Calculated properties

GGA-PBE run on TlGaPAs (P3m1), (11-20) surface, 4.1 Å film finished: calculated minimum vertical band gap = 1.720 eV
r2SCAN0 run on YSc₂N₃, (110)-oriented slab, about 9 Å thick ({100} on the underlying cubic axes), with In for the outermost Y finished: calculated minimum vertical band gap = 2.483 eV
HSE06 hybrid DFT run on Ge₃H, 2D slab, with Cl for the outermost H finished: calculated minimum vertical band gap = 0.995 eV
r2SCAN0 run on (100) MgBi₂O₆ surface (#136), 7.3 Å film finished: calculated minimum vertical band gap = 2.974 eV [measured: bulk MgBi2O6 (P42/mnm): optical gap 1.61 eV (diffuse reflectance)]
GGA-PBE run on (100) β-Ga₂O₃ surface, 6.0 Å film finished: calculated minimum vertical band gap = 2.297 eV [measured: bulk Ga2O3 (β, C2/m): smallest direct gap 4.9 eV (ARPES)]
PBE0@PBE run on InYAl₂N₄ (#156) finished: calculated minimum vertical band gap = 3.125 eV
HSE06@PBE run on (001) HfZrO₄ surface (#14), 8.0 Å film finished: calculated minimum vertical band gap = 5.170 eV
HSE06@PBE run on MgCdZnO3 (P3m1) finished: calculated minimum vertical band gap = 1.966 eV
GGA-PBEsol run on InAl₃N₄ (#156) finished: calculated minimum vertical band gap = 1.399 eV
HSE06@PBE run on (110) LiZnN surface (#216), 5.2 Å film finished: calculated minimum vertical band gap = 1.644 eV [measured: bulk LiZnN (F-43m): band gap 1.91 eV (at an unstated temperature)]
HSE06@PBE run on Ge₄Se₃Te (#36), 2D slab, 1 layer finished: calculated minimum vertical band gap = 1.316 eV
vdW-DF-C09 run on Hf₃Zr₂S₁₀ (#12) finished: calculated minimum vertical band gap = 0.836 eV
HSE06 hybrid DFT run on 3R-MoSSe finished: calculated minimum vertical band gap = 2.248 eV
PBE+D3 run on BiSbSeTe2 (C2/m), sheet, 1 layer finished: calculated minimum vertical band gap = 1.096 eV
PBE0@PBE run on SnSiO₄ (#65) finished: calculated minimum vertical band gap = 4.783 eV
HSE06@PBE run on (010) SnGe₂SeTe₂ surface (#8), 4.2 Å film finished: calculated minimum vertical band gap = 1.379 eV
GGA-PBEsol run on (11-20) Ga₃AlN₄ surface (#156), 8.0 Å film finished: calculated minimum vertical band gap = 1.828 eV [measured: Ga3AlN4 (alloy, P63mc): band gap 3.95 eV (film, 106 nm, 300 K, spectroscopic ellipsometry)]
HSE06@PBE run on In₂TeSe (#160), 2D slab, 3 layers finished: calculated minimum vertical band gap = 1.087 eV
PBE+D3(BJ) run on tetragonal AgGaS₂ finished: calculated minimum vertical band gap = 0.926 eV [measured: band gap 2.73 eV (chalcopyrite, 300 K)]
WC run on Ga5P4As (Cm), (010) surface, 5.9 Å film finished: calculated minimum vertical band gap = 0.856 eV [measured: GaP0.8As0.2 (alloy, F-43m): smallest direct gap 2.44 eV (polycrystal, 1e+17 carriers per cm³, 300 K, electroreflectance)]
GGA-PBEsol run on InN, (110)-oriented slab, about 11 Å thick, with Ga for the outermost In finished: calculated minimum vertical band gap = 0.394 eV
HSE06@PBE run on Bi2InSbS2Te4 (Pm), sheet, 3 layers finished: calculated minimum vertical band gap = 0.871 eV
DFT-LDA run on CdCl₂ (#166), 2D slab, 2 layers finished: calculated minimum vertical band gap = 3.693 eV [measured: bulk CdCl2 (R-3m): band gap 6.4 eV (single crystal, near-normal-incidence reflectance)]
PBE0@PBE run on (11-20) NaYS₂ surface (#166), 4.0 Å film finished: calculated minimum vertical band gap = 4.903 eV